First-principles data

With MS2, we obtain for RhNb (Pm-3m, #221) a V/N of 15.9 Å3/atom. Experimentally, RhNb (P4/mmm) has a volume of 15.38 Å³/atom (diffraction).
Calculations on α-tin (at 2 GPa) with MS-B86bl yield a V/N of 34.1 Å3/atom. In the lab, Sn (Fd-3m) at ambient pressure shows a volume of 34.19 Å³/atom (diffraction).
Calculations on strontium peroxide (Immm, #71) (+2% uniaxial strain along [100]) with r2SCAN yield a V/N of 15.4 Å3/atom. In the lab, unstrained SrO2 (I4/mmm) shows a volume of 13.76 Å³/atom (diffraction).
Calculations on rhombohedral BFO (-3% biaxial strain in the (0001) plane) with SCAN+rVV10 yield a V/N of 11.8 Å3/atom. In experiments on unstrained BiFeO3 (R3c), the volume is 12.48 Å³/atom (diffraction).
Calculations on CaCo2SiGa (I4mm) with PBEsol yield a V/N of 15.3 Å3/atom.
Calculations on Zr2Co2Ag (Immm) (+0.75% biaxial strain in the (001) plane) with EAM (force field) (remark: doubtful: it relaxed to a cell whose proportions differ from the given one's by over 8%) yield a V/N of 16.9 Å3/atom.
With rVV10, we obtain for Ti2SSeTe2 (Pm, #6) a V/N of 24.7 Å3/atom.
Calculations on ZnLaSn (P4/nmm) with optB86b-vdW yield a V/N of 25.8 Å3/atom.